First-principles data

When Na₂HgSnS₄ (I4̄) is calculated with HSE06, the calculated energy band gap is 2.59 eV.
When CaHfV2O8 (I-4) is calculated with r2SCAN, the calculated density is 5.57 g/cm3, the energy above the convex hull of competing phases is 12 meV per atom and the cohesive energy (E_coh) is 6.44 eV per atom.
We ran HSE06 on GaSbO4 (Cmmm) (temperature: 300) and found that its lattice thermal conductivity along the most conductive direction at 300 K from the Boltzmann transport equation with HSE06 is 44.73 W m-1 K-1, its isotropic average of κl at 300 K in the absence of isotopic disorder (HSE06 Boltzmann transport calculation) is 33.69 W m-1 K-1, its 4ph share of the total scattering rate of heat-carrying phonons at 300 K (HSE06 phonon BTE) is 4.7 %, its mean free path above which phonons carry half of the heat at 300 K (Boltzmann transport, HSE06) is 64.7 nm, its 300 K lattice thermal conductivity (LTC) along a from the Peierls–Boltzmann equation using HSE06 is 37.22 W m-1 K-1 and its lattice thermal conductivity along the b axis at 300 K from the Boltzmann transport equation with HSE06 is 17.90 W m-1 K-1.
When Cd₂Si₃Se₆S₂ (P2) is calculated with HSE06, the calculated energy band gap is 3.03 eV.
When a (202̄1) slab of TlAlO₃ (P6₃/mmc) is calculated with r2SCAN (remark: may be polar), the surface energy per unit area is 0.96 J/m².
We ran G0W0 with spin-orbit coupling on PbNb2O6 (P-3) and found that its calculated energy band gap is 3.99 eV.
We ran r²SCAN+DMFT at 600 K on TiRu2O6 (P42/mnm) (double counting: following, bands: r2scan, kelvin: 600) and found that its sensitivity of the electrical resistivity to a factor-of-ten decrease in the assumed scattering rate is 20 %, its DMFT power factor in the paramagnetic state at 600 K is 3.3 μW/(cm K²) and its κel (DMFT, PM phase, T = 600 K) is 4.2 W m-1 K-1.
When KCuO (Cmcm) is calculated with r²SCAN+U, the calculated density is 3.10 g/cm3. As measured, KCuO (KAgO type, I-4m2) has a density of 3.27 g/cm³ (directly measured density).
We ran PBEsol on VTc (Pm-3m) (wavelength: 633, thickness: 10) and found that its lowest of the three principal plasma energies is 5.73 eV, its Ep,mid/Ep,max of the three principal plasma energies is 1, its optical reflectivity at a wavelength of 633 nm is 59 %, its negative of the ratio of the real to the imaginary part of the permittivity at 633 nm is 0.00, its lightness index L* is 83 and its redness (a*) is -2.
When Y₃O (R3̄c) is calculated with Meep, on r²SCAN, the extinction ratio of the wire-grid polariser at a wavelength of 365 nm is 17.1 dB and the transmittance of the wire-grid polariser at a wavelength of 365 nm is 62 %.
We ran r²SCAN+U on FeCrF₆ (R3̄) and found that its calculated density is 3.82 g/cm3 and its energy above the convex hull of competing phases is 3 meV per atom.
We ran r2SCAN on the (10-11) surface of NaSbSe2 (R-3m) and found that its surface energy per unit area is 0.25 J/m².
We ran r2SCAN on Li₂Sr₈O(O₂)₈ (I4/mmm) and found that its formation energy from the elements is -2.04 eV per atom.
We ran r2SCAN on a (021) slab of Sc₆O₅ (C2/m) and found that its surface energy per unit area is 1.39 J/m².
When Zr₅AlSi₂N (C2/c) is calculated with PBEsol, the lowest principal resistivity ρ_min at 300 K (phonon scattering only) is 89.69 μΩ cm, the maximum-to-minimum directional resistivity ratio is 1.89, the phonon contribution to the electrical resistivity at 77 K (Ziman formula) is 17.67 μΩ cm, the phonon-limited TCR at 300 K is 0.371 % per K, the Drude transport lifetime τtr at T = 300 K is 9.1 fs and the unscreened plasma energy ħω_p calculated with the PBEsol functional is 2.16 eV.
We ran HSE06 on ZnSb₂O₆ (P3̄1m) and found that its calculated Eg^dir is 3.60 eV and its calculated band-gap energy (incl. SOC) is 3.47 eV. Experiment gives ZnSb2O6 (P42/mnm) a band gap of 3.31 eV (single crystal, 295 K, UV-vis absorption edge). Experiment gives ZnSb2O6 (tri-rutile, P42/mnm) a band gap of 3.38 eV (single crystal, optical absorption).
When TaVP₄ (Pmc2₁) is calculated with r2SCAN, the volume per atom is 15.2 Å³ per atom.
When Mg₃P₂ (P3̄m1) is calculated with HSE06, the magnetization M is 0.00 μB per atom.
When MgGa₂SnN₄ (I4̄2m) is calculated with PBEsol, with HSE06's band energies, the μ(m*_DOS/m0)^(3/2) for electrons is 140 cm²/(V s) and the electron mobility along [001] (tetragonal) or [0001] (trigonal or hexagonal) is 1700 cm²/(V s).
We ran HSE06 on PbBi₄Mg₂Ti₃O₁₅ (P1) and found that its calculated Eg^dir is 3.95 eV, its calculated band-gap energy (incl. SOC) is 3.19 eV, its calculated density is 7.13 g/cm3 and its energy above the convex hull of competing phases is 18 meV per atom.
We ran r²SCAN+rVV10 on InSbTe (P-3m1) and found that its formation energy from the elements is -0.15 eV per atom.
We ran Meep, on r²SCAN on BaLaIr₂Si₆ (P4mm) (gap: HSE06) and found that its mask-induced best-focus difference between two pitches is 7.3 nm and its photomask dense-line image contrast is 94.1 %.
When LuNiZnGe₂ (I4̄m2) is calculated with PBEsol, the magnetization M is 0.00 μB per atom.
We ran r2SCAN on rock-salt ZnO (Fm-3m) and found that its calculated energy band gap is 1.57 eV. In the lab, ZnO (phase not stated) shows a band gap of 3.4 eV (bulk, experimental value).
We ran r²SCAN+rVV10 on SrAc₂Si₂O₈ (R3̄m) and found that its calculated density is 6.89 g/cm3 and its cohesive energy (E_coh) is 6.74 eV per atom.
We ran HSE06 on IrZnIn₂ (P4₂/mnm) and found that its calculated Eg^dir is 0.79 eV.
We ran r2SCAN on VRu₂Rh₈Ir (Pmm2) and found that its B0 is 298 GPa.
We ran r2SCAN on CuZnFe2S4 (I-42m) and found that its calculated density is 4.11 g/cm3, its cohesive energy (E_coh) is 3.93 eV per atom and its Fermi-level density of states is 0.626 per eV per atom.
We ran r2SCAN on Ba₂Zn₅O₇ (Cmc2₁) and found that its rigidity modulus is 38 GPa and its elastic modulus is 103 GPa.
When Y₂Bi₄O₈Te (P4/mmm) is calculated with HSE06, the calculated energy band gap is 0.89 eV.
We ran r²SCANh on ZnAsP (Pna21) and found that its static dielectric constant is 9.8.
We ran r2SCAN on Pb2Be4O7 (P63mc) and found that its B0 is 173 GPa.